| Compound | Space group | System | Theory | Remark | Result | experiment |
|---|---|---|---|---|---|---|
| hexagonal Mn3Sn | P63/mmc | at 2 GPa | SevenNet-l3i5 (machine-learned potential) | - | volume 14.0 Å³/atom | Mn3Sn (P63/mmc) at ambient pressure: volume = 15.77 Å³/atom (diffraction) |
| As1 Cl2 F1 | Cm | - | LDA | doubtful: it relaxed to a cell whose proportions differ from the given one's by over 8% | hole mass (harmonic mean over directions) 1.748 m_e | - |
| Ag3 Cu2 In2 Ni1 | R3m | - | r2SCAN | - | density of states within about 0.2 eV of the Fermi level 0.285 states/eV per atom | - |
| Cr3 Te4 | R-3 | on the lattice of Cr3Se4 | r2SCAN | - | mean distance to the nearest neighbour 2.472 Å; mean distance from the Te site to its first shell of neighbours 2.584 Å | - |
| Co4 Ga1 Pt4 | I4/mmm | - | PBEsol+DMFT | - | largest lasting moment of a d shell in the paramagnet 1.089 μB; largest instantaneous moment of a d shell 1.716 μB; mass enhancement of the quasiparticles 2.636 | - |
| YLuN2 | P-3m1 | +1.2% biaxial strain in the (0001) plane | HSE06 | - | strain normal to the (0001) plane -0.528 % | - |
| Al4 La1 O9 Sc1 | Cm | - | MACE-MPA-0 (machine-learned potential) | - | formation energy -3.16 eV/atom | - |
| inverse Heusler Mn2CoGe | F-43m | -0.75% biaxial strain in the (001) plane | PBEsol+SOC | doubtful | magnetic moment 0.75 μB/atom | unstrained Mn2CoGe (F-43m): saturation moment per atom = 0.7475 μB (polycrystal, 5 K, SQUID) |
| Mo2 Nb2 Ta1 W6 | Cm | -2% biaxial strain in the (100) plane | r2SCAN | - | volume 16.0 Å³/atom | - |
| C6H8I4Hg2N2 | P-1 | - | rVV10 | doubtful | hole mass (harmonic mean over directions) 1.915 m_e | - |
| CuFeBr2I2 | P1 | +2% biaxial strain in the (010) plane | HSE06 | - | calculated band gap 2.04 eV | - |
| CrB-type niobium monoboride | - | -1% uniaxial strain along [100] | PET-OMAD-S (machine-learned potential) | - | volume 11.2 Å³/atom | unstrained NbB (Cmcm): volume = 11.39 Å³/atom (diffraction) |